Computed values

Formula	Space group	System	experiment	Functional	Mean atomic volume [A^3/atom]
monoclinic ordered Sr2MgSb1.5As0.5	Cm, no. 8	-	-	PET-MAD-S 1.6 (machine-learned potential)	32.8
CaSiTeO6	P-6c2	-	-	AM05	12.0
Cu2Hg2Sc2TeS5	P1	-	-	PBEsol	23.1
monoclinic Cu7AgS4	Cm, no. 8	-	-	r2SCAN+D3(BJ)	14.8
In3Ga2P2Sb3	C2	+0.8% biaxial strain in the (010) plane	-	r2SCAN+D3(BJ)	28.4
Ruddlesden-Popper Ba2SnO4	I4/mmm, no. 139	-	volume 16.17 Å³/atom (diffraction)	HSE06	16.3
trigonal Rb2InScS4	P-3m1, no. 164	-	-	optB88-vdW	25.2
orthorhombic ReIr5	Cmmm, no. 65	ε_biax = -1.5% in the (001) plane	-	r2SCAN	14.0
In2O3	C2/m	-	In2O3 (R-3c): volume 12.61 Å³/atom (diffraction)	PBEsol	13.2
TlF	P4/nmm	-	volume 21.91 Å³/atom (diffraction)	LDA	18.8
rhombohedral YScIn2N4	R-3m, no. 166	under 15 GPa	-	PBEsol	11.7
tetragonal YRhBC	P4/nmm, no. 129	-	-	HSE06	13.1
cubic BaMgIn2	Fm-3m, no. 225	-	-	TPSS	29.4
ZnSe	-	uniaxial [111] strain of +1.5%	unstrained ZnSe (F-43m): volume 22.55 Å³/atom (diffraction)	r2SCAN	22.9
tetragonal AlB2N3	P-4m2, no. 115	under 3 GPa	-	MS1	7.2
hexagonal ordered Rb0.5Cs0.5ScSe2	P-6m2, no. 187	-	-	PET-MAD-S 1.6 (machine-learned potential)	28.4
cubic PdInSn	F-43m, no. 216	-	-	PBEsol	21.8
trigonal ordered AlP0.5As0.5	P3m1, no. 156	under 1 GPa	-	PBEsol	21.4
V2Cr3	I4/mmm	-0.5% biaxial strain in the (110) plane	-	LDA	11.4
B1 MgSe	-	-	-	r2SCAN	20.4
rhombohedral Mg2Cd5Se2Te5	R3m, no. 160	-	-	SevenNet-0 (machine-learned potential)	33.7
tetragonal AgCuCdGeS4	I-4, no. 82	-	-	r2SCAN	21.3
Ga4Al2Sb5As	C222	-	-	PBEsol	22.1
orthorhombic ordered Ga0.6Al0.4P0.6Sb0.4	Imm2, no. 44	ε_biax = -3% in the (001) plane	-	PET-OMat-S (machine-learned potential)	23.3
tetragonal MoPt2Cu	P4/mmm, no. 123	-	-	MS-B86bl	14.1
monoclinic ordered Mg0.5Zn0.5Se0.75Te0.25	Cm, no. 8	-	-	HSEsol	25.5
trigonal SiP	P-3m1, no. 164	ε_biax = +1% in the (0001) plane	unstrained SiP (Cmc21): volume 20.64 Å³/atom (293 K, diffraction)	rev-vdW-DF2	20.6
rhombohedral In4GaN4Sb	R3m, no. 160	-	-	r2SCAN+D3(BJ)	17.7
monoclinic Mg2Zn2HfSnO8	C2/m, no. 12	-	-	r2SCAN+rVV10	11.5
half-Heusler TiPtGe	-	ε_biax = -3% in the (110) plane	-	optB86b-vdW	17.1
La2AlTe	P4/mmm	-	-	HSE06	33.2
rhombohedral Pb3Cd2S2Se3	R3m, no. 160	-	-	LDA	23.9